{"compound": "Fe4Co3Ni", "space_group": "Cmmm, no. 65", "method": "MACE-MPA-0 (machine-learned potential)", "lowest optical-branch frequency at the BZ center (negative for an imaginary mode) [1/cm]": 119.7}
{"compound": "Sr2NiOsO6", "space_group": "I4/m", "method": "PBE+U", "length of lattice vector a [angstrom]": 5.587, "c [angstrom]": 8.046}
{"compound": "fcc Au", "system": "at a pressure of 6 GPa", "method": "PW91", "electronic density of states near the Fermi level (within about 0.2 eV) [states/eV per atom]": 0.285, "avg. Fermi velocity vF [10⁵ m/s]": 13.46}
{"compound": "Ti4Rh5Ni", "space_group": "P4/mmm", "system": "on the lattice of Ti4Co5Ni", "method": "DFT-PBEsol", "average nearest-neighbor distance [angstrom]": 2.489, "average of the 14 shortest interatomic distances from the Rh site [angstrom]": 2.677}
{"compound": "HfTi3N4", "space_group": "Pm-3m", "method": "DFT-PBE", "V/N [Å3/atom]": 10.2}
{"compound": "PdZn", "space_group": "R-3m, no. 166", "method": "DFT (LDA)", "V/N [Å3/atom]": 13.8, "observed": "PdZn (P4/mmm): volume = 14.06 Å³/atom (diffraction)"}
{"compound": "BaPb2As2O8", "space_group": "P1", "system": "+1% biaxial strain in the (010) plane", "method": "DFT-PBE", "mh* (harmonic average over directions) [m_0]": 1.756, "E(ε) − E(0) [meV/atom]": 0.829, "mean in-plane normal stress in the tension-positive convention [GPa]": 0.788}
{"compound": "Hf3ZrO8", "space_group": "P-42m, no. 111", "system": "+1% [001] uniaxial strain", "method": "DFT-PBE", "me* [m_0]": 0.94}
{"compound": "Pt12ZnAl3", "space_group": "P4/mmm, no. 123", "method": "PET-OMat-S (machine-learned potential)", "arithmetic mean of the Voigt and Reuss shear moduli [GPa]": 69.97, "VRH-averaged elastic modulus E [GPa]": 188.7, "second-order elastic constant C11 [GPa]": 267.3, "second-order elastic constant C12 [GPa]": 175.0, "second-order elastic constant C13 [GPa]": 177.5, "second-order elastic constant C33 [GPa]": 267.9}
{"compound": "monoclinic HfO2", "space_group": "P2_1/c, no. 14", "system": "+2% biaxial strain in (001), no Poisson relaxation", "method": "HSE06@PBE", "computed smallest direct gap [eV]": 5.851, "observed": "unstrained HfO2 (monoclinic, P21/c): smallest direct gap = 5.61 eV (powder, 300 K, diffuse reflectance)"}
{"compound": "Pb2SeTe", "space_group": "R-3m", "method": "DFT (LDA)", "computed band gap [eV]": 0.40, "observed": "PbSe0.5Te0.5 (alloy, Fm-3m): band gap = 0.3 eV (300 K, optical gap)"}
{"compound": "BaCaCu2Se4", "space_group": "P4/mmm", "method": "DFT-PBE", "remark": "without LO-TO splitting", "maximum zone-center phonon frequency (no LO-TO splitting) [1/cm]": 210}
{"compound": "orthorhombic tridymite (SiO2)", "space_group": "C222_1, no. 20", "system": "+3% [010] uniaxial strain", "method": "HSE06@PBE", "computed smallest direct gap [eV]": 7.357, "observed": "unstrained SiO2 (P42/mnm): optical gap = 8.75 eV (single crystal, 290 K, optical absorption threshold)"}
{"compound": "HgZnSe2", "space_group": "P3m1, no. 156", "system": "uniaxial ε_[0001] = +2%, ε⊥ = 0", "method": "SevenNet-l3i5 (machine-learned potential)", "E(ε) − E(0) [meV/atom]": 2.951, "uniaxial stress σ (positive in tension) [GPa]": 1.712}
{"compound": "CsCl-type LaAg", "method": "DFT-PBEsol", "electronic density of states near the Fermi level (within about 0.2 eV) [states/eV per atom]": 1.090, "avg. Fermi velocity vF [10⁵ m/s]": 4.577, "arithmetic mean of the Voigt and Reuss shear moduli [GPa]": 14.54, "VRH-averaged elastic modulus E [GPa]": 40.22, "second-order elastic constant C11 [GPa]": 66.56, "second-order elastic constant C12 [GPa]": 52.73, "observed": "C11 = 60.3 GPa (270 K, elastic constant measurement), C12 = 43.2 GPa (270 K, elastic constant measurement)"}
{"compound": "SiSn", "space_group": "P6_3mc, no. 186", "method": "DFT-PBE", "remark": "doubtful: the gap is so narrow that the bands may be crossed or inverted", "computed smallest direct gap [eV]": 0.114}